## MoC [Cmcm, No. 63]
PBEsol+DMFT results
calculated band gap E_g: 0.00 eV
experiment: MoC (NaCl type, Fm-3m): band gap = 0 eV (a metal, no gap)

## CsKS₂ [Imm2, No. 44], lattice fixed to that of CsRbS₂
HSE results
calculated minimum direct energy gap: 2.984 eV

## LiNbO3-type ZnTiO₃
mTASK results
calculated minimum direct energy gap: 3.950 eV
experiment: ZnTiO3 (R-3): band gap = 3.1 eV

## Ni₂AgSb [Fm3̄m, No. 225], lattice fixed to that of Ni₂CuSb
SCAN results
magnetic moment per atom: 0.00 μ_B/atom

## La₂AsTe [R3̄m, No. 166], ε_biax = +1% in the (112̄0) plane
GGA-PBEsol results
lowest zone-center optical phonon frequency (negative if imaginary): 97.11 cm⁻¹

## ScBi₂S₄Br [C2/m, No. 12]
HSE results
calculated minimum direct energy gap: 2.826 eV

## CGe2Pb3Si2 [Cm]
HISS results
calculated band gap E_g: 0.00 eV

## BaLaZr₂O₅ [P4/mmm, No. 123]
GGA-PBEsol results
bulk elastic modulus: 146 GPa

## ScAgCuGa [F4̄3m, No. 216]
BEEF-vdW results
mean density of states in a window of roughly ±0.2 eV centred on E_F: 0.383 states/eV per atom
⟨v_F⟩: 5.885 10⁵ m/s

## LaAuMn₂ [R3m, No. 160]
HSE results
remark: not the ground state
magnetic moment per atom: 2.10 μ_B/atom

## B3Al3P2Sb4 [P3m1]
GGA-PBEsol results
mean density of states in a window of roughly ±0.4 eV centred on E_F: 0.340 states/eV per atom

## Tl₃In₂Cl₂Br₃ [Cm, No. 8]
GGA-PBEsol results
remark: doubtful
hole effective mass m_h* harmonically averaged over directions: 0.345 m_e

## La₂Ag₃NiAl₂ [P3m1, No. 156]
PET-OMat-S (machine-learned potential) results
atomic volume: 22.0 Å^3/atom

## MgCaTe₂ [P4/mmm, No. 123]
BLYP results
lowest zone-center optical phonon frequency (negative if imaginary): 50.77 cm⁻¹

## B2 CoAl [Pm3̄m, No. 221]
HSE results
atomic volume: 11.1 Å^3/atom

## Cs₂H₂SeS [Pm, No. 6]
HISS+SOC results
calculated band gap E_g: 4.20 eV

## MoPt2-type WPt₂
GGA-PBEsol results
mean density of states in a window of roughly ±0.2 eV centred on E_F: 0.555 states/eV per atom
⟨v_F⟩: 5.624 10⁵ m/s

## NiSnF₆ [R3̄, No. 148], uniaxial [0001] strain of -3%, laterally clamped
MACE-MPA-0 (machine-learned potential) results
lowest zone-center optical phonon frequency (negative if imaginary): 129.8 cm⁻¹

## Ca2MgNi2 [Immm]
HSE results
atomic volume: 21.1 Å^3/atom

## InGaAl₂N₄ [R3m, No. 160], -3.6% biaxial (0001) strain at constant perpendicular cell length
SCAN+rVV10 results
energy difference ΔE with respect to the unstrained lattice: 47.15 meV/atom
mean in-plane normal stress in the tension-positive convention: -18.72 GPa

## Y₂ScNiCu₂Al₃ [Amm2, No. 38]
GGA-PBEsol results
formation energy from the elements: -0.52 eV per atom

## RbMgCuSe2 [Cmme]
GGA-PBEsol results
atomic volume: 26.2 Å^3/atom

## FrCuO₂ [Cmcm, No. 63]
GGA-PBEsol results
remark: doubtful
direction-averaged optical dielectric constant: 4.243
static refractive index n(0) averaged over directions: 2.060

## CrPb4 [Im-3m]
r²SCAN results
remark: not the ground state
atomic volume: 29.8 Å^3/atom

## AlGaN₂ [R3m, No. 160], ε_biax = +0.8% in the (0001) plane
r²SCAN results
energy difference ΔE with respect to the unstrained lattice: 2.108 meV/atom
mean in-plane normal stress in the tension-positive convention: 3.822 GPa

## Sr₂TiSnO₆ [I4/m, No. 87]
r²SCAN results
remark: doubtful
birefringence (n_e − n_o): 0.015

## Cd₂SbAsBr₂ [Pm, No. 6]
rVV10 results
remark: doubtful: the cell and its end members may not have kept one structure
mixing energy relative to CdSbBr and CdAsBr in the P21/m structure: -1.713 meV/atom

## Cs₂PuBrCl₅ [Cm, No. 8]
GGA-PBEsol results
atomic volume: 32.4 Å^3/atom

## MgScCu₄ [F4̄3m, No. 216]
OFR2 results
formation energy from the elements: -0.23 eV per atom

## SrO2 [Cmcm]
TM results
remark: doubtful: it relaxed to a cell whose proportions differ from the given one's by over 8%
atomic volume: 17.1 Å^3/atom
experiment: SrO2 (I4/mmm): volume = 13.76 Å³/atom (diffraction)

## Rb2Sc2F4Br3Cl [I4mm]
GGA-PBEsol results
formation energy from the elements: -2.84 eV per atom

## Ta₃Al₂Si₄ [C2, No. 5], lattice fixed to that of Mo₃Al₂Si₄
TM results
mean density of states in a window of roughly ±0.2 eV centred on E_F: 0.171 states/eV per atom